TaNbC2 (P-3m1) was studied in PBEsol, where its formation energy equals -0.32 eV/atom.
Within r2SCAN, Ti2TaNbN4 (R3m) (biaxial ε_∥ = -1.6%, (0001) plane) is found to have a density of states within about 0.2 eV of the Fermi level of 0.424 states/eV per atom, an energy relative to the unstrained cell of 7.506 meV/atom and a mean in-plane stress, positive in tension of -7.342 GPa.
Within PBEsol, CoFe (Imma) (remark: doubtful: it includes the strain energy of another functional's geometry) is found to have a formation energy of 0.09 eV/atom.
TaWS2Se2 (P3m1) was studied in r2SCAN (remark: doubtful: the average over energy may be far from the value at the Fermi level itself, and can even change the other way), where its density of states within about 0.2 eV of the Fermi level equals 0.417 states/eV per atom.
Within LDA, CaPbSe2 (R-3m) is found to have an elastic Debye temperature of 253.1 K.
CsNiCl3-type CsCdBr3 (+0.5% axial strain in the [0001] direction) was studied in PET-OMAD-S (machine-learned potential), where its energy relative to the unstrained cell equals 0.068 meV/atom and its uniaxial stress, positive in tension equals 0.136 GPa.
TiNbC (P3m1) (biaxial ε_∥ = -0.5%, (0001) plane) was studied in PBE, where its volume equals 13.5 Å³/atom.
In3AlN4 (C2/m) was studied in HSE06@PBE, where its calculated band gap equals 1.30 eV.
Within PET-OMAD-S (machine-learned potential), SnGe7 (P3m1) is found to have a formation energy of 0.03 eV/atom.
NbNi2Ga (P4/mmm) was studied in PW91, where its density of states within about 0.2 eV of the Fermi level equals 0.680 states/eV per atom and its mean Fermi velocity equals 4.491 10⁵ m/s.
Within PBE, LuGaSn (Imma) (at p = 3 GPa) is found to have a longest distance from Sn to its first shell of neighbours of 3.454 Å and a change in volume of -5.374 %.
Within PBEsol, AlAsO4 (P3121) (+3% biaxial strain in the (0001) plane) is found to have an electron effective mass of 0.51 m_e.
bct Sn (I4/mmm) (initial structure: I4/mmm) was studied in GFN1-xTB (tight binding), where its volume equals 19.8 Å³/atom. Experimentally, it has a volume of 29.51 Å³/atom (diffraction).
Within LDA, Sn2Si3 (Imm2) is found to have a density of states within about 0.2 eV of the Fermi level of 0.054 states/eV per atom.
A free-standing 2D crystal of GaTe was studied in PBE, where its mean distance to the nearest neighbour equals 2.587 Å, its height between the outermost atoms equals 5.018 Å, its lattice constant a equals 4.133 Å and its mean distance from the Te site to its 3 nearest neighbours equals 2.705 Å.
Within PBEsol, GeSiC2 (P-4m2) is found to have a hole mass (harmonic mean over directions) of 0.402 m_e.